DFT results

| Crystal | Space group | Case | Functional | Remark | Result | experiment |
|---|---|---|---|---|---|---|
| rhombohedral perovskite LaGaO3 | - | Be atom occupying a Ga lattice site, 1/6 substitution | r2SCAN | - | lattice parameter a 5.503 Å; lattice parameter c 13.39 Å; mean dopant–neighbour distance over the 6 closest atoms 1.962 Å; volume change per atom -1.446 % | - |
| Ta7BiGa4C4 | P-3m1, #164 | pair in the far arrangement | r2SCAN | doubtful | pairwise interaction energy ΔE_int (positive = repulsive) -0.264 eV | - |
| Mg2Al2S3Te2 | P-3m1, #164 | - | LDA | - | hole conductivity effective mass (directional harmonic mean) 0.353 m₀ | - |
| Co2AgSn4 | R-3m | - | PBEsol | - | elastic tensor component C33 175.3 GPa; elastic tensor component C44 53.76 GPa; polycrystalline Poisson's ratio ν (Hill average) 0.310; speed of sound (longitudinal, polycrystalline) 4.338 km s⁻¹; polycrystalline transverse sound velocity 2.275 km s⁻¹; Debye characteristic temperature from elastic data 283.3 K | - |
| V6Ga2C | - | slab cut parallel to the (101) plane, slab thickness of about 9 Å, indexed in the ordered cell, V atoms nearest the surface replaced with Nb | PBEsol | - | workfunction 3.98 eV | - |
| Ca2MnN3(001) surface | P-1, #2 | film thickness 11.5 Å | r2SCAN | - | magnetic moment per atom 0.17 μB per atom | - |
| La2Zr2O7 | Fd-3m, #227 | Lu atom occupying a La lattice site, 1/8 substitution | AM05 | doubtful: it includes the strain energy of another functional's geometry | substitutional energy 0.51 eV | - |
| MgCd3Ga5 | Fmm2 | - | PBEsol | - | mean interatomic distance between gallium and its 12 nearest neighbouring atoms 2.997 Å | - |
| La2Pd4As3P | P-4m2, #115 | neutral Pd vacancy (site 2 of 3), 40-atom simulation cell | optB88-vdW | - | mean density of states in a window of roughly ±0.4 eV centred on E_F 0.375 states/eV per atom | - |
| MgZn2-type UNi2(10-10) surface | - | film thickness 12.6 Å | PBEsol | doubtful | magnetic moment per atom 0.45 μB per atom | - |
| NbNiCuAl(110) surface | F-43m, #216 | film thickness 10.6 Å | HSE06 | - | calculated band gap 0.00 eV | - |
| Zr6NO | P-31c, #163 | B atom occupying an O lattice site, 1/4 substitution | PBEsol | - | mean density of states in a window of roughly ±0.4 eV centred on E_F 0.796 states/eV per atom | - |
| RbMo3Se3(10-10) surface | P63/m, #176 | film thickness 8.0 Å | r2SCAN | - | workfunction 2.92 eV | - |
| MnBeTe2 | Cm | - | SCAN+rVV10 | not the ground state; doubtful: it includes the strain energy of another functional's geometry | E_mix (ref. BeTe and MnTe, both F-43m) 23.85 meV/atom | - |
| Ba5ZnIn2 | - | slab cut parallel to the (010) plane, around 7 Å in thickness, indices relative to the ordered structure's axes | HSE06 | - | workfunction 2.16 eV | - |
| Zr8N2O | C2/m, #12 | - | PBEsol | without LO-TO splitting | highest Γ-point phonon frequency 557 cm⁻¹ | - |
| KLiO(110) surface | Cmce, #64 | film thickness 12.8 Å | PBEsol+D3(BJ) | - | electron affinity 1.07 eV | - |
| Mg2Sc2Ir4B | I4/mmm | (101) surface, 14.0 Å film | HSE12s | - | workfunction 4.08 eV | - |
| Cs2Cd2SPo2 | C2/m, #12 | neutral antisite Cd on the Po sublattice, 28-atom supercell, referenced to the pure elements | r²SCAN+D3(BJ) | - | E_form 2.79 eV | - |
| Ca3MgPd8 | P1, #1 | neutral Ca vacancy (next to 4 Ca and 12 Pd), 36-atom supercell, referenced to the pure elements | r2SCAN | - | E_form 2.33 eV | - |
| monoclinic TaTe2 | C2/m, #12 | Se atom occupying a Te lattice site (site 3 of 3), 1/18 substitution | r²SCAN+SOC | doubtful: it includes the strain energy of another functional's geometry | substitutional energy -0.78 eV | - |
| CdGa4Sb4S | R3m, #160 | - | r2SCAN | - | calculated band gap 0.37 eV | - |
| Cd3Hg2S4Se | I-4m2, #119 | - | PBEsol | - | elastic tensor component C44 24.01 GPa; polycrystalline Poisson's ratio ν (Hill average) 0.374; speed of sound (longitudinal, polycrystalline) 3.628 km s⁻¹; polycrystalline transverse sound velocity 1.628 km s⁻¹; Debye characteristic temperature from elastic data 185.4 K | - |
| KGdS2 | R-3m, #166 | - | PBEsol | - | ΔE_f -1.92 eV per atom | - |
| KNa2P(100) surface | Pmmn, #59 | film thickness 9.8 Å | TASK | - | electron affinity 1.00 eV | - |
| kesterite Cu2ZnGeS4 | - | - | BLYP | - | calculated largest gap near E_F 0.664 eV; calculated HOMO-LUMO gap 0.664 eV | band gap 2.25 eV (single crystal, spectroscopic ellipsometry at room temperature) |
| monoclinic Ba2TiO4 | - | Cs atom occupying a Ba lattice site (6-fold site), 1/8 substitution | PBEsol | - | net spin magnetic moment per cell 1 Bohr magnetons; largest atomic spin magnetic moment 0.370 Bohr magnetons | - |
| Pd5AuCu4 | Amm2, #38 | - | SevenNet-0 (machine-learned potential) | - | ΔE_f -0.10 eV per atom | - |
| Cr2TaNbC4 | R-3m, #166 | - | PBEsol | - | mean density of states in a window of roughly ±0.4 eV centred on E_F 0.596 states/eV per atom; near-E_F spin polarization 36.16 %; largest atomic spin magnetic moment 1.510 Bohr magnetons | - |
| V4GaGeC2(11-20) surface | P-6m2, #187 | film thickness 5.9 Å | HSE12 | - | mean density of states in a window of roughly ±0.2 eV centred on E_F 0.383 states/eV per atom | - |
| ScPdAuZn | F-43m | - | v2-sregTM | - | mean density of states in a window of roughly ±0.4 eV centred on E_F 0.486 states/eV per atom | - |
| Ga4NP2Sb | Fmm2 | - | HSE06 | doubtful: the cell may not be fully relaxed | volume 19.3 A^3/atom | - |